Simulation summary

Compound & Space group & System & Method & Result & measured \\
\hline
CoPt2Ni9 & P-3m1 & - & MACE-MPA-0 (machine-learned potential) & transverse acoustic velocity v_T in polycrystalline form 2.885 km s⁻¹; Debye temperature from elastic constants 421.6 K & - \\
Cs2RbGaF6 & Fm-3m & - & HSE06 & volume 19.7 Å³/atom & - \\
SrGaAlSe₄ (101) & P4/nbm & 12.0 Å thick film & PBEsol+D3 & electron affinity χ 3.65 eV & - \\
NbCl2BrI & Immm & S substituting for Cl, 1 in 12 & r2SCAN+D3(BJ) & a-axis lattice constant 7.426 Å; b-axis lattice constant 8.163 Å; cell parameter along the c axis 9.553 Å; mean dopant–nearest-neighbour distance 2.159 Å; ΔV/V (per-atom volumes) 0.373 % & - \\
Li2ZnGeO4 & Pmn21 & (010) surface, 11.0 Å film & vdW-DF2 & computed direct band gap 3.297 eV & - \\
GaP & P4₂/mnm & - & r2SCAN-L & volume 21.4 Å³/atom & GaP (F-43m): volume 20.24 Å³/atom (diffraction) \\
Pu₂O₃ (0001) & P3̄m1 & 11.7 Å thick film & r2SCAN & maximum local spin moment 4.978 Bohr magnetons & - \\
TiNb₂B₂ (101) & P4/mbm & 11.5 Å thick film & MACE-MPA-0 (machine-learned potential) & specific surface energy 3.08 J/m² & - \\